{"compound": "HfSe₂Br₂", "space_group": "#12", "method": "HSE06+D3", "calculated least direct gap [eV]": 1.85, "calculated band gap with spin-orbit coupling [eV]": 1.78, "density [g/cm³]": 6.40, "energy above competing phases [meV/atom]": 19}
{"compound": "antifluorite Mg₂C", "system": "interstitial Ag atom (Agᵢ)", "method": "a hydrogen-like model (on r2SCAN's band mass)", "remark": "a hydrogen-like estimate", "defect's donor level, below the conduction-band bottom [eV]": 0.02, "defect's deepest level, from the nearer band edge [eV]": 0.02}
{"compound": "Li2SrSnO4", "space_group": "I-42m", "method": "DFT-r2SCAN", "bulk modulus [GPa]": 80}
{"compound": "Pr3TmO6", "space_group": "R-3", "system": "U: 5, valence: 3, element: Pr", "method": "r2SCAN+U, with Pr³⁺ and U = 5 eV", "remark": "with that U on Pr alone", "position of the highest filled 4f level by r2SCAN+U [eV]": -1.0, "position of the lowest empty 4f level by r2SCAN+U [eV]": 4.8}
{"compound": "chalcopyrite InGaP₂", "method": "an optimally tuned hybrid (PBE-based)", "tuned share of exact exchange at short range [%]": 22.2, "spread of the Wannier function that it's tuned on [Å²]": 3.79}
{"compound": "NdMn4Si2", "space_group": "P42/mnm", "method": "DFT-r2SCAN", "remark": "4f moments left out", "largest atomic moment [μB]": 3.59, "magnetisation [T]": 0.00, "size of the spin polarisation at Fermi level [%]": 0.00, "lead of parallel spins over the best other order [meV per magnetic atom]": -209}
{"compound": "InNb₃O₉", "space_group": "#11", "method": "r2SCAN+rVV10", "formation energy [eV/atom]": -2.70}
{"compound": "(010) TiGaSi surface", "space_group": "#63", "method": "PET-MAD, on structures that it relaxed and DFT didn't", "remark": "on the Ti side of (010), with the saddle 0.44 eV below the gas", "barrier to splitting gaseous CO by a learned potential, which relaxed the structures [eV]": 0.00}
{"compound": "(120) Zn₅Se₄S surface", "space_group": "#82", "method": "r2SCAN+rVV10", "surface energy [J/m2]": 0.58}
{"compound": "Cu3In2GaSe6", "space_group": "C2", "method": "DFT-HSE06", "calculated band gap [eV]": 1.00}
{"compound": "(103) Ti₃N₂ surface", "space_group": "#71", "method": "r2SCAN+rVV10", "surface energy [J/m2]": 2.05}
{"compound": "PdSn2", "space_group": "I41/acd", "method": "DFT-r2SCAN", "density [g/cm³]": 8.72, "energy above competing phases [meV/atom]": 7, "cohesive energy [eV/atom]": 3.87, "states at Fermi level [per eV per atom]": 0.34}
{"compound": "Mg₂GeSiN₄", "space_group": "#31", "method": "derived from a search for surface states (r2SCAN)", "share of the crystal's semilocal gap that the face keeps [%]": 80}
{"compound": "Dy₂Ga₂Al", "space_group": "#71", "method": "DFT-r2SCAN", "shear modulus [GPa]": 52, "Young's modulus [GPa]": 127}
{"compound": "MgIn₂GeO₆", "space_group": "#146", "method": "an optimally tuned hybrid (PBE-based, with a spin-orbit correction)", "calculated excess of the least direct gap over the band gap, by the optimally tuned hybrid [eV]": 0.03}
{"compound": "LaRhTeO6", "space_group": "P-31c", "method": "DFT-HSE06", "calculated least direct gap [eV]": 4.15}
{"compound": "Zn₂Sn₂AsP₃", "space_group": "#5", "method": "DFT-r2SCAN", "formation energy [eV/atom]": -0.27}
{"compound": "Zn₂SiO₄", "space_group": "#122", "method": "r2SCAN+rVV10", "volume [Å³/atom]": 11.2, "experimental value": "Zn2SiO4 (R-3): volume = 12.52 Å³/atom (diffraction)"}
{"compound": "MnVOF₅·4H₂O", "space_group": "#4", "method": "r2SCAN+U+rVV10", "density [g/cm³]": 2.64, "energy above competing phases [meV/atom]": 7}
{"compound": "(01-12) Dy₂SeS surface", "space_group": "#160", "method": "BEEF-vdW, on RPBE's structures", "adsorption energy of N by BEEF-vdW [eV]": -0.92}
{"compound": "KAgS", "space_group": "Pnma", "system": "(301) surface", "method": "DFT-r2SCAN", "surface energy [J/m2]": 0.29}
{"compound": "wurtzite AlAs", "space_group": "P63mc", "system": "(11-20) surface", "method": "r2SCAN+rVV10", "surface energy [J/m2]": 0.90}
{"compound": "delta′-SrSiO₃", "space_group": "#14", "system": "interstitial Fe atom (Feᵢ)", "method": "r2SCAN, against HSE06's band edges", "defect's donor level, below the conduction-band bottom [eV]": 1.62, "defect's acceptor level, above the valence-band top [eV]": 5.22, "defect's deepest level, from the nearer band edge [eV]": 2.96}
{"compound": "RbAgBi₂O₄", "space_group": "#12", "method": "DFT-HSE06", "calculated band gap [eV]": 2.99}